PtLa₄SeS₂ (space group Imma), Imma site ordering, fraction of unlike pairs = 62% / r2SCAN meta-GGA / DOS within ~0.4 eV of EF: 0.657 states/eV per atom / energy difference ΔE with respect to the P2/m ordered configuration: 7.320 meV per atom
Cr₄Ba₂As₄N (space group Pmmm), without spin polarization / r2SCAN meta-GGA / DOS within ~0.4 eV of EF: 0.861 states/eV per atom / ΔE vs. ferromagnetic start: 719.7 meV per Cr atom
NbSTe (space group Cm) / DFT-LDA / DOS within ~0.4 eV of EF: 0.715 states/eV per atom
Ba3Sc2O7 (space group I4/mmm) / AM05 (remark: doubtful: the average over energy may be far from the value at the Fermi level itself, and can even change the other way) / DOS within ~0.4 eV of EF: 0.951 states/eV per atom
MoVTaZrS₈ (space group Pmm2) / rVV10 / DOS within ~0.4 eV of EF: 0.479 states/eV per atom / spin polarization near EF: 26.42 % / max. atomic spin moment ms: 0.861 μB
ordered TiSe₁.₅Te₀.₅ (space group P6̄m2) / v2-sregTM / DOS within ~0.4 eV of EF: 0.612 states/eV per atom
In₂Pt (space group I4/mcm) / LDA (VWN)+SOC / DOS within ~0.4 eV of EF: 0.413 states/eV per atom
Cu₆Pd₂AuPt₃ (space group I4mm), biaxially strained by +3% in the (100) plane, cell otherwise fixed / DFT (PBEsol) (remark: doubtful: the average over energy may be far from the value at the Fermi level itself, and can even change the other way) / DOS within ~0.4 eV of EF: 0.861 states/eV per atom
Ni₅Ba₆S₁₅ (space group R32) / DFT (PBEsol) / DOS within ~0.4 eV of EF: 0.606 states/eV per atom
PuSi2 (space group Cmmm) / HISS / DOS within ~0.4 eV of EF: 0.379 states/eV per atom / max. atomic spin moment ms: 4.808 μB
SnAu2H8 (space group P-1) / r2SCAN+D3(BJ) / DOS within ~0.4 eV of EF: 0.034 states/eV per atom
GaBN₂ (space group P6̄m2) / r2SCAN meta-GGA / DOS within ~0.4 eV of EF: 0.055 states/eV per atom
ZnAgTe₂ (space group Fdd2) / DFT (PBEsol) / DOS within ~0.4 eV of EF: 0.572 states/eV per atom
MnTe₂ (space group C2/m) / DFT-LDA / DOS within ~0.4 eV of EF: 0.727 states/eV per atom / spin polarization near EF: -11.87 % / max. atomic spin moment ms: 3.131 μB [lab value: MnTe2 (cubic, Pa-3): ordered moment 5 μB (for Mn, 4.2 K)]
L12 Pt₃Co, tetrahedral spin order / DFT-LDA / DOS within ~0.4 eV of EF: 1.557 states/eV per atom / max. atomic spin moment ms: 1.737 μB / E − E(parallel-spin start): 66.52 meV per Co atom [lab value: Pt3Co (Pm-3m): ordered moment 1.64 μB (for Co, polarized neutron diffraction)]
Mn2Ga3 (space group P-3m1), spins alternating (11-20) planes / r2SCAN meta-GGA / DOS within ~0.4 eV of EF: 0.573 states/eV per atom / max. atomic spin moment ms: 2.878 μB
IrCo₃Fe₂Ti₆ (space group I4mm), biaxially strained by -4.5% in the (110) plane, cell otherwise fixed / DFT (PBEsol) / DOS within ~0.4 eV of EF: 0.912 states/eV per atom / spin polarization near EF: 11.15 % / max. atomic spin moment ms: 0.762 μB / total energy per atom referenced to zero strain: 77.75 meV per atom / mean in-plane normal stress in the tension-positive convention: -23.69 GPa
Ni₉Ru₂As (space group P4/mmm) / r2SCAN meta-GGA / DOS within ~0.4 eV of EF: 1.540 states/eV per atom
VW₃S₃Se₅ (space group P3m1) / rev-vdW-DF2 / DOS within ~0.4 eV of EF: 0.249 states/eV per atom / spin polarization near EF: -16.13 % / max. atomic spin moment ms: 0.640 μB
Ga₆Hf₁₀N (space group P3̄1m) / MS-B86bl / DOS within ~0.4 eV of EF: 0.661 states/eV per atom
Sn₃InNi₂ (space group Pn3̄m) / r2SCAN+rVV10 / DOS within ~0.4 eV of EF: 0.326 states/eV per atom
Al2CrTeO8 (space group Cmmm) / SOGGA11 / DOS within ~0.4 eV of EF: 0.175 states/eV per atom / spin polarization near EF: 97.94 % / max. atomic spin moment ms: 1.994 μB
Pt₃CrSe₈ (space group C2/m) / optB88-vdW / DOS within ~0.4 eV of EF: 0.265 states/eV per atom / spin polarization near EF: 17.59 % / max. atomic spin moment ms: 2.989 μB
FeAg2ZnO4 (space group P2/m), spins parallel / DFT (PBEsol) / DOS within ~0.4 eV of EF: 0.381 states/eV per atom / spin polarization near EF: -79.46 % / max. atomic spin moment ms: 1.640 μB